Calculated properties

KCa₂Au₄ (space group I4/mmm, tetragonal) was studied in PBEsol, where its ρ equals 9.05 g/cm³, its energy relative to competing phases equals 57 meV atom⁻¹ and its DOS(E_F) equals 0.36 per eV per atom.
The (010) surface plane of La₂RuCu₂ (space group Cmcm, orthorhombic) was studied in RPBE, where its ΔE_N (RPBE) equals -0.68 eV.
Within r²SCAN+rVV10, Ag₁₅CdMnIn₁₅Se₁₆S₁₆ (space group P2, monoclinic) (remark: the magnetic order is undecided) is found to have a magnetization M of 0.08 μ_B/atom.
The (110) surface plane of Cu₆SnO₈ (space group Fm3̄m, cubic) was studied in r²SCAN+U+rVV10, where its surface formation energy equals 1.23 J/m^2.
TaNbInC (space group P6₃/mmc, hexagonal) was studied in r2SCAN, where its ΔH_f equals -0.52 eV/atom.
Within r²SCAN+U, CsRb₃V₄F₁₂ (space group P6₃/mmc, hexagonal) is found to have an elongation of the equilibrium crystal habit of 1.42, a flatness of the Wulff construction of 1, a Wulff area fraction of the main facet family of 39 %, a Wulff-shape surface energy Σγ_hkl A_hkl/ΣA_hkl of 0.68 J/m^2, an energy of formation of a 5 nm nanocrystal of -2.971 eV/atom and a sphericity of the Wulff shape of 0.93.
La₂Sn₂O₇ pyrochlore was studied in r2SCAN, where its G equals 86 GPa and its elastic modulus (E) equals 220 GPa.
Zr₂Ta₄S (space group P4/nmm, tetragonal) was studied in r2SCAN, where its V/N equals 19.0 Å³/atom.
Within r2SCAN, Pt₂CoAl (space group P4/mmm, tetragonal) is found to have a V/N of 13.8 Å³/atom.
Within r²SCAN+U, CoOF (space group Pmn2₁, orthorhombic) is found to have a ΔH_f of -1.60 eV/atom.
Within r²SCAN+U, Cu₃Sn₂Ta₂O₁₂ (space group Pn3̄, cubic) is found to have a ρ of 7.51 g/cm³.
Cr₂GeO₆ (space group P4₂/mnm, tetragonal) (double counting: following, kelvin: 600) was studied in r²SCAN+DMFT at 600 K, where its magnetic-ion PDOS normalized to the total DOS at the poorer DMFT gap edge (0 when the gap is absent or determined by a wide band) equals 0.00 %.
Within r²SCAN+rVV10, AlSbO₃ (space group P6₃22, hexagonal) is found to have a V/N of 13.9 Å³/atom.
Within r2SCAN, the (110) surface plane of NaCu₅V₂O₁₂ (space group Pn3̄, cubic) is found to have a surface formation energy of 0.69 J/m^2.
The (510) surface plane of Co₃Sn₄ (space group C2/m, monoclinic) was studied in r2SCAN, where its surface formation energy equals 1.08 J/m^2.
Within DD-r²SCANH with spin-orbit coupling, Cs₅As₃O₁₀ (space group P4₁2₁2, tetragonal) is found to have an E_g^dir − E_g (DD-r2SCANH) of 0.00 eV.
Within r2SCAN, ScTi₄N₄ (space group C2/c, monoclinic) is found to have a bulk modulus K of 222 GPa.
Mg₂₄Zn₄PdV₃O₃₂ (space group Immm, orthorhombic) was studied in r²SCAN+U, where its ρ equals 4.38 g/cm³.
The (110) surface plane of MgSnP₂ (space group Pna2₁, orthorhombic) was studied in r2SCAN (remark: may be polar), where its surface formation energy equals 0.78 J/m^2.
Within r2SCAN, Ti8ON7 (space group Fm-3m) is found to have a ΔH_f of -2.06 eV/atom.
Within r2SCAN, Rb₅Mn₂O₈(O₂)₂ (space group P1̄, triclinic) is found to have a calculated min. direct gap of 0.38 eV.
CsK2Sc9Te12 (space group P-31m) was studied in r²SCAN+rVV10, where its ΔH_f equals -1.41 eV/atom.
The (001) surface plane of Cs₂Cd₂Te₂S (space group C2/m, monoclinic) was studied in r²SCAN+rVV10, where its E_vac − E_VBM equals 3.84 eV.
Within an estimate of Ce³⁺'s light (PBEsol ΔSCF and a learned potential's force constants, scaled to measurement), NaAcSe2 (space group R-3m) is found to have an estimated E_em (Ce³⁺, 5d→4f) of 2.82 eV.